| Crystal | Space group | System | Method | Remark | Result | measured |
|---|---|---|---|---|---|---|
| monoclinic ordered Ge0.25Si0.75O2 | No. 5 | +1.6% isotropic strain within the (001) plane | WC | - | hole effective mass (harmonic mean over directions) 2.301 mₑ | - |
| cubic V | No. 229 | - | GGA-PBEsol | - | stiffness matrix element C44 21.56 GPa; Hill-averaged Poisson ratio 0.416; longitudinal wave speed c_L in a polycrystal 6.127 km/s; S-wave velocity of the polycrystalline material 2.325 km/s; Θ_D (elastic) 334.4 K | C44 = 42.6 GPa (single crystal, 300 K), Poisson's ratio = 0.365 (isotropic), longitudinal speed of sound = 6 km/s (polycrystal, 293 K), transverse speed of sound = 2775 m/s (polycrystal), Debye temperature = 383 K (A2) |
| cubic NbN | No. 225 | - | AM05 | - | DOS near E_F (about ±0.2 eV) 0.481 states/eV per atom; Hill-averaged shear modulus G_H 137.9 GPa; Hill Young's modulus E_H 363.9 GPa; stiffness matrix element C11 711.9 GPa; stiffness matrix element C12 147.0 GPa; stiffness matrix element C44 81.53 GPa | shear modulus = 165 GPa (Voigt average of elastic constants measured by neutron scattering), Young's modulus = 400 GPa (sound velocity), C11 = 608 GPa (295 K, neutron scattering), C12 = 134 GPa (295 K, neutron scattering), C44 = 117 GPa (295 K, neutron scattering) |
| orthorhombic ordered VSn0.5Ge0.5H | No. 25 | - | GGA-PBEsol | - | mean atomic volume 11.4 A^3/atom | - |
| tetragonal ordered ZrGe0.5Si0.5O4 | No. 82 | - | DFT-LDA | doubtful | hole effective mass (harmonic mean over directions) 1.490 mₑ | - |
| Ir2PtNiSi4 | Pm | - | WC | doubtful: it includes the strain energy of another functional's geometry | formation energy from the elements -0.71 eV atom⁻¹ | - |
| hexagonal HgO | - | - | PBE+rVV10L | doubtful | hole effective mass (harmonic mean over directions) 1.751 mₑ | - |
| rhombohedral PbCdSSe | No. 160 | +1.5% isotropic strain within the (0001) plane | vdW-DF-C09 | - | computed E_gap 0.82 eV | - |